{"compound": "β-GaSe", "space_group": "P63/mmc", "method": "vdW-DF-C09", "mean atomic volume [Å^3/atom]": 24.4, "measured": "volume = 24.13 Å³/atom (diffraction)"}
{"compound": "Mg3SnO", "space_group": "Pm-3m, #221", "method": "GGA-PBEsol", "mean atomic volume [Å^3/atom]": 16.4}